compound & symmetry & case & method & remark & result & experimental value \\
\hline
beta-Co$_{2}$As$_{2}$O$_{7}$ & C2/m & 5 GPa & optB88-vdW+U & - & largest atomic spin magnetic moment 2.747 μ_B & - \\
hexagonal ZnTiO$_{3}$ & - & +2.4% biaxial (0001) strain at constant perpendicular cell length & PBEsol & without LO-TO splitting & top zone-centre optical mode 648 1/cm & - \\
ordered LaAl$_{1.5}$Ga$_{0.5}$ & Pmm2 & cell parameters taken from La$_{2}$Al$_{3}$Si & r2SCAN & - & ⟨d$_{NN}$⟩ 2.776 Å; average nearest-neighbor distance at the 3-coordinate Ga site 2.494 Å & - \\
BiCuO$_{4}$ & Cmmm & (001)-plane biaxial strain: -0.5% & WC & - & mean density of states in a window of roughly ±0.2 eV centred on E$_{F}$ 0.398 states/eV per atom & - \\
ordered Mg$_{0.6}$Zn$_{0.4}$Se$_{0.4}$Te$_{0.6}$ & Imm2 & - & PBEsol & without LO-TO splitting & top zone-centre optical mode 311 1/cm & - \\
ordered Cs$_{0.5}$K$_{0.5}$CdAs$_{0.5}$P$_{0.5}$ & C2/m & - & r2SCAN+D3(BJ)-ATM & - & mean atomic volume 30.7 Å³ per atom & - \\
ordered ZnS$_{0.4}$Se$_{0.2}$Te$_{0.4}$ & R3m & +1% strain applied along the [1$\bar{1}$00] axis & Stillinger-Weber (force field) & - & lowest zone-centre optic mode frequency (negative when imaginary) 42.53 1/cm & - \\
LaVO$_{4}$ & I4$_{1}$/a & - & PBEsol & - & mean atomic volume 13.2 Å³ per atom & LaVO4 (P21/c): volume 13.91 Å³/atom (diffraction) \\
ordered Ta$_{0.25}$Nb$_{0.75}$Mo & Pmmm & - & PBEsol & - & mean atomic volume 16.3 Å³ per atom & - \\
Ti$_{2}$RhPtGa$_{2}$ & P$\bar{6}$m2 & +2.4% biaxial (0001) strain at constant perpendicular cell length & SevenNet-l3i5 (machine-learned potential) & - & strain energy per atom 21.72 meV/atom; average of the two in-plane principal stresses (tension taken as positive) 8.826 GPa & - \\
SrRhP & P$\bar{6}$m2 & - & AM05 & - & lowest zone-centre optic mode frequency (negative when imaginary) 106.3 1/cm & - \\
Ge3Si3C2 & Cm & - & r2SCAN & without LO-TO splitting & top zone-centre optical mode 750 1/cm & - \\